{"formula": "In2Sn2O7", "sg": "Fd-3m", "xc": "r2SCAN", "theoretical band gap [eV]": 1.08}
{"formula": "Si3SbAs3", "sg": "C2/m", "xc": "HSE06", "theoretical band gap [eV]": 1.31}
{"formula": "BaHfN2", "sg": "P4/nmm", "xc": "HSE06", "theoretical band gap [eV]": 2.24, "experiment": "band gap = 2.17 eV (polycrystal, optical absorption edge)"}
{"formula": "Tl2TiO3", "sg": "Pnma", "xc": "DD-r2SCANH with spin-orbit coupling", "theoretical band gap [eV]": 3.32}
{"formula": "Nb3Sn2B4", "sg": "Cmmm", "xc": "r2SCAN", "theoretical band gap [eV]": 0.00}
{"formula": "zinc-blende InAs", "sg": "F-43m", "xc": "QSGW", "theoretical band gap [eV]": 0.54, "experiment": "band gap = 0.36 eV"}
{"formula": "LaTa3W3MoSe14", "sg": "P-6", "xc": "HSE06", "theoretical band gap [eV]": 1.41}
{"formula": "La3AsTe3", "sg": "R3c", "xc": "r2SCAN+rVV10", "theoretical band gap [eV]": 1.09}
{"formula": "Mg19OsS20", "sg": "R-3m", "xc": "r2SCAN+rVV10", "theoretical band gap [eV]": 1.00}
{"formula": "FeAlCrO4", "sg": "P4122", "xc": "r2SCAN+U", "theoretical band gap [eV]": 2.19}
{"formula": "KZnF3", "sg": "P63/mmc", "xc": "HSE06", "theoretical band gap [eV]": 6.71}
{"formula": "MgHgZn2Se4", "sg": "I-42m", "xc": "DD-r2SCANH with spin-orbit coupling", "theoretical band gap [eV]": 2.21}
{"formula": "α-NbO(PO4)", "xc": "r2SCAN+rVV10", "theoretical band gap [eV]": 3.86}
{"formula": "InCrNbO7", "sg": "P-3", "xc": "DD-r2SCANH with spin-orbit coupling", "theoretical band gap [eV]": 4.30}
{"formula": "PtAlF7", "sg": "P21/c", "xc": "r2SCAN+rVV10", "theoretical band gap [eV]": 1.32}
{"formula": "NbGa2", "sg": "I41/amd", "xc": "r2SCAN", "theoretical band gap [eV]": 0.00}
{"formula": "NaLiMgSn2Se4", "sg": "R3m", "xc": "HSE06", "theoretical band gap [eV]": 1.31}
{"formula": "La3MnAlS7", "sg": "P63", "xc": "r2SCAN", "theoretical band gap [eV]": 2.13}
{"formula": "Sr4Al2Ge2S3", "sg": "P-3m1", "xc": "HSE06", "theoretical band gap [eV]": 0.44}
{"formula": "Ac2GaN3", "sg": "Cmcm", "xc": "r2SCAN+rVV10", "theoretical band gap [eV]": 1.50}
{"formula": "Sc4GeSe3", "sg": "I4/mmm", "xc": "r2SCAN+rVV10", "theoretical band gap [eV]": 0.00}
{"formula": "NaMoSe2", "sg": "P-1", "case": "without spin polarization", "xc": "HSE06+D3", "theoretical band gap [eV]": 1.24}
{"formula": "K2SeS4", "sg": "C2", "xc": "HSE06+D3", "theoretical band gap [eV]": 2.58}
{"formula": "Zr6VBr11", "sg": "P-1", "xc": "HSE06", "theoretical band gap [eV]": 1.39}